DFT results

NaVOCl4 in C2
functional: r²SCAN+D3(BJ)
remark: without LO-TO splitting
top optical phonon: 935 cm-1

zircon-type ScVO4, at p = 8 GPa
functional: GGA-PBEsol
remark: without LO-TO splitting
top optical phonon: 966 cm-1
lab value: ScVO4 (I41/amd) at ambient pressure: highest zone-centre phonon 914.2 cm⁻¹ (powder, Raman)

Ti3MoSi2 in Fmm2, ε_[010] = +2%, uniaxial
functional: HSE
remark: without LO-TO splitting
top optical phonon: 476 cm-1

MgZrCo4 in F-43m
functional: HSE
remark: doubtful: the run may have ended in a false, metastable or unconverged electronic or spin state; without LO-TO splitting
top optical phonon: 322 cm-1

Li2Zn in Cmcm
functional: HSE
remark: without LO-TO splitting
top optical phonon: 392 cm-1

Tl2H2I3Br in Fmm2, (001) in-plane biaxial strain of -1%
functional: GGA-PBEsol
remark: without LO-TO splitting
top optical phonon: 1117 cm-1

Ra2LaMoO6 in Fm-3m
functional: GGA-PBEsol
remark: without LO-TO splitting
top optical phonon: 752 cm-1

SrLa2SnO6 in R3
functional: HSEsol+SOC
remark: without LO-TO splitting
top optical phonon: 620 cm-1

InSiS3 in P-31m, (0001) in-plane biaxial strain of -0.5%
functional: PET-MAD-S 1.6+D3(BJ) (machine-learned potential)
remark: without LO-TO splitting
top optical phonon: 610 cm-1

Au2In3Sb in R3m
functional: PET-OMAD-S (machine-learned potential)
remark: without LO-TO splitting
top optical phonon: 129 cm-1

CsKAuP in P21/m, at p = 1 GPa
functional: r²SCAN
remark: without LO-TO splitting
top optical phonon: 316 cm-1

LaYCN2O2 in P3m1, at p = 15 GPa
functional: HISS+SOC
remark: without LO-TO splitting
top optical phonon: 2287 cm-1